Simulation summary

We ran rSCAN on Pt2CoFe in Cmmm, orthorhombic (remark: doubtful: it includes the strain energy of another functional's geometry) and found that its E_f is -0.3 eV/atom.
We ran r²SCAN+D3(BJ) on ReMoS2Se2 in P-6m2, hexagonal (+1% biaxial strain in the (0001) plane) and found that its out-of-plane strain ε⊥ for the (0001) orientation is -0.857 %.
We ran r²SCAN on TiZrSn2O6 in Pmm2, orthorhombic (remark: doubtful) and found that its me* is 1.45 m_e.
When GaSb in P4/mmm, tetragonal is calculated with PBEsol, the cell volume per atom is 23 Å³ per atom.
When GeSi2 in Imm2, orthorhombic is calculated with PBE0@PBE, the theoretical band gap Eg is 1.7 eV.
We ran PBEsol on an isolated sheet of GaInS2 (+1% biaxial strain in its plane) and found that its theoretical minimum vertical band gap is 1.956 eV.
When Mo2VN3 in P-6m2, hexagonal (+1.6% biaxial strain in the (11-20) plane) is calculated with PBEsol, the density of states within about 0.4 eV of the Fermi energy is 0.501 states/eV per atom, the E(ε) − E(0) is 11.06 meV/atom and the ⟨σ∥⟩ (tension positive) is 12.00 GPa.
When ZnMgO2 in Pmn21, orthorhombic is calculated with PBEsol, the maximum distance from O to its first-shell neighbors is 2.028 Å.
When Cu3Au-type Pt3Mn is calculated with r²SCAN, the magnetic moment is 1.2 μ_B/atom. Experimentally, Pt3Mn (Pm-3m) has a saturation moment per atom of 1.01 μB (Cu3Au type, 0 K, ordered state).
We ran PBEsol on Cd3F2Br2Cl2 in Fmmm, orthorhombic (+2% uniaxial strain along [010], other dimensions held) and found that its average distance from each atom to its closest neighbor is 2.367 Å, its smallest first-neighbour distance of fluorine is 2.116 Å and its maximum distance from F to its first-shell neighbors is 2.116 Å.
When Sn2Ti4CN in P-3m1, trigonal is calculated with PET-OMat-S (machine-learned potential), the single-crystal elastic constant C44 is 90.33 GPa.
When Ga2PAs in P3m1, trigonal is calculated with PBE, the me* is 0.08 m_e.
When PdNiCo10Fe2Mn2 in I4/mmm, tetragonal (-2% biaxial strain in the (001) plane) is calculated with PBEsol, the magnetic moment is 1.3 μ_B/atom.
We ran PBE+D3(BJ) on an isolated sheet of SnGeSeTe (remark: doubtful) and found that its VBM depth below vacuum is 4.3 eV.
We ran PBEsol on TiNaNBr in R3m, rhombohedral (+2% biaxial strain in the (11-20) plane, other dimensions held) and found that its average distance from each atom to its closest neighbor is 2.373 Å, its smallest first-neighbour distance of sodium is 2.611 Å and its maximum distance from Na to its first-shell neighbors is 2.643 Å.
We ran RPBE+D3 on an isolated sheet of BiSbTe3 and found that its electron affinity is 4.3 eV.
We ran HSE06@PBE on cubic CdSe in F-43m, cubic and found that its theoretical minimum vertical band gap is 1.330 eV. In experiments on it, the band gap is 1.7 eV (zincblende, 300 K).
When Al3ScN4 in P-43m, cubic (on the lattice of GaAl3N4) is calculated with PBE, the average distance from each atom to its closest neighbor is 1.906 Å and the average of the 4 shortest interatomic distances from the Sc site is 2.026 Å.
We ran PBEsol on ZnCd5S6 in R3, rhombohedral (-3% biaxial strain in the (0001) plane) and found that its cell volume per atom is 23 Å³ per atom.
When CaBrCl in P2/m (-1.2% biaxial strain in the (001) plane) is calculated with PBE+D3(BJ), the me* is 0.79 m_e.
We ran PBEsol on InMo4Se8 in F-43m, cubic (+1.5% uniaxial strain along [110]) (remark: doubtful: the cells may differ in a second way, such as a distortion that only some of them made, so their differences needn't come from the stated change) and found that its mean transverse normal strain is -0.565 %.
We ran PBEsol on PbSiC2 in P3m1, trigonal and found that its cell volume per atom is 14 Å³ per atom.
We ran PBEsol+D3(BJ) on HgAsSe2 in R-3m and found that its density of states within about 0.2 eV of the Fermi energy is 0.441 states/eV per atom and its average Fermi velocity is 7.877 10⁵ m/s.
We ran GFN1-xTB (tight binding) on SiGe in P3m1, trigonal (-1% biaxial strain in the (10-10) plane) and found that its theoretical minimum vertical band gap is 0.612 eV.
When Ba2BiTaO6 in P4/mmm (at 16 GPa) is calculated with LDA, the a is 4.117 Å, the lattice parameter c is 8.230 Å, the ρ_calc is 9.054 g/cm³, the average distance from each atom to its closest neighbor is 2.178 Å, the smallest first-neighbour distance of oxygen is 1.895 Å and the maximum distance from O to its first-shell neighbors is 2.058 Å.
We ran HSEsol on HfTi3O8 in I-42m and found that its theoretical minimum vertical band gap is 4.086 eV.
We ran PBEsol+D3(BJ) on SbBO3 in P21/m, monoclinic and found that its theoretical minimum vertical band gap is 3.925 eV.
We ran PBE on Zn2SeTe in P3m1, trigonal and found that its me* is 0.08 m_e.
When SnSiC2 in P3m1, trigonal (P3m1 order with 38% unlike pairs) is calculated with MS2 (remark: doubtful: it includes the strain energy of another functional's geometry), the energy difference ΔE with respect to the P3m1 arrangement having 25% dissimilar-atom pairs is -6.801 meV/atom.
We ran PBE on Zr2MoRh3 in R-3m (+1.5% biaxial strain in the (0001) plane) and found that its cell volume per atom is 17 Å³ per atom.
We ran PBE+D3 on K2SeBr6 in Fm-3m, cubic (at 1 GPa) and found that its cell volume per atom is 31 Å³ per atom. Measurements on K2SeBr6 (Fm-3m) at ambient pressure find a volume of 30.91 Å³/atom (diffraction).
We ran PBEsol on perovskite TiFeO3 in Pnma (+2% biaxial strain in the (100) plane, other dimensions held) (remark: not the ground state; doubtful) and found that its E(ε) − E(0) is 9.897 meV/atom.